* trigonal ordered InSe0.5S0.5 (P3m1): PBE+D3(BJ) lattice parameter along the a axis 3.956 Å, lattice parameter c 16.28 Å
* monoclinic ordered Sn0.5Si0.5O2 (C2): DFT (PBE) hole effective mass (harmonic mean over directions) 2.295 m_e, highest Γ-point phonon frequency of the simulation cell 1054 cm^-1
* rhombohedral ordered In0.5Ga0.5S (R3m), 2D form, 2 ML: DFT (PBEsol) (remark: doubtful) EA 4.96 eV
* trigonal HgPtSi2 (P-3m1): DFT (LDA) V/N 18.3 A^3/atom
* periclase (magnesium oxide): PBEsol+D3(BJ) V/N 9.3 A^3/atom; vs measured: volume 9.35 Å³/atom (300 K, diffraction)
* In2GaAsP2 (Cc): DFT (r2SCAN) enthalpy of formation -0.41 eV atom⁻¹
* Sr5Ca3 (I4/mmm): DFT (PBEsol) DOS near E_F (about ±0.4 eV) 1.122 states/eV per atom
* tetragonal sodium tetrathiostannate (Na4SnS4) (P-42_1c), (001) surface plane, 7.0 Å slab: DFT (PBE) calculated bandgap 2.08 eV; vs measured: bulk Na4SnS4 (tetragonal, second modification): band gap 3.25 eV
* monoclinic In3AsSb2 (Cm), Te_As, 1 in every 5 substituted: DFT (PBE) lattice parameter along the a axis 8.011 Å, b-axis length 13.86 Å, lattice parameter c 4.644 Å, mean dopant-site bond length (CN = 4) 2.976 Å, relative change in volume per atom 2.420 %
* rhombohedral HgCdSeTe (R3m): Stillinger-Weber (force field) V/N 30.7 A^3/atom
* monoclinic NbTaSc2O8 (P2): DFT (r2SCAN) (remark: doubtful: it includes the strain energy of another functional's geometry) enthalpy of formation -3.46 eV atom⁻¹
* trigonal Co2Mn (P-3m1), (0001) surface plane, 11.8 Å slab: DFT (PBEsol) (remark: doubtful) E_vac − E_F 5.01 eV
* Li2VBiO6 (R3): DFT (PBEsol) calculated bandgap 1.18 eV
* In2GaP3 (I-4m2): PBEsol+D3(BJ) (remark: doubtful: it includes the strain energy of another functional's geometry) enthalpy of formation -0.19 eV atom⁻¹
* monoclinic PdNi3Ge2Si2 (Pm): DFT (PBEsol) density 7.621 g cm⁻³, mean nearest-neighbor separation 2.333 Å, lattice parameter along the a axis 5.338 Å, b-axis length 3.413 Å, lattice parameter c 5.788 Å, lattice angle β of the conventional cell 90.07 deg
* trigonal Ga3InAs2Sb2 (P3m1), (11-20) surface plane, 8.6 Å slab: DFT (r2SCAN) surface formation energy 0.37 J/m2
* rock-salt lanthanum arsenide: DFT (PBE) (remark: doubtful) DOS near E_F (about ±0.2 eV) 0.088 states/eV per atom
* hexagonal PtAs (P6_3/mmc): r2SCAN+rVV10 DOS near E_F (about ±0.4 eV) 0.458 states/eV per atom
* trigonal ordered Hf0.75Zr0.25Mn2 (P3m1): SevenNet-0 (machine-learned potential) bulk elastic modulus 173 GPa
* magnesium selenide (MgSe), (11-20) surface slab, around 8 Å in thickness: DFT (PBEsol) VBM depth below vacuum 6.29 eV
* monoclinic NiPdGeSi (P2_1/m), neutral Ge_Pd, supercell size: 32 atoms, reference: pure elements: DFT (r2SCAN) (remark: doubtful: it includes the strain energy of another functional's geometry) formation enthalpy 2.73 eV
* tetradymite (Bi2Te2S), 2D form, layer count 1: r2SCAN+D3(BJ) conduction-band effective mass 0.11 m_e
* boron nitride (BN), neutral V_B in a sheet, 32-atom simulation cell, biaxially strained in-plane by +1.6%: optB88-vdW total magnetization of the cell 3 μB, largest local magnetic moment (spin contribution) 0.726 μB
* IrSn2 (Fm-3m), (111) surface, 3.7 Å film: DFT (r2SCAN) E_vac − E_F 4.38 eV